Calculated properties

GeSn9 [R3m] by MACE-MPA-0 (machine-learned potential) -> lowest optical phonon at the zone centre (negative if imaginary) 19.78 cm⁻¹
ordered MoSe1.5Te0.5 [#156], P3m1 order with 6% unlike pairs by PBE+D3(BJ) -> lattice constant a 3.327 Å, lattice constant c 12.94 Å, density 7.449 g/cm³, mean distance to the nearest neighbour 2.559 Å
Ru2CaSrO6 [#121], +2% biaxial strain in the (001) plane by SevenNet-l3i5 (machine-learned potential) -> volume 12.4 Å³/atom
YHF2 [P4/mmm] by SevenNet-0 (machine-learned potential) -> volume 21.0 Å³/atom
WCaO3 [#221] by AM05 -> density of states within about 0.2 eV of the Fermi level 0.324 states/eV per atom
CrZrHfN3 [#156] by r²SCAN -> lattice constant a 3.155 Å, lattice constant c 7.537 Å, density 9.296 g/cm³, mean distance to the nearest neighbour 2.182 Å
Sn8HgAu [#21] by PBE -> calculated band gap 0.00 eV
fluorite-type Al2Pt [#225] by PBE -> volume 17.5 Å³/atom [measured: volume = 17.20 Å³/atom (diffraction)]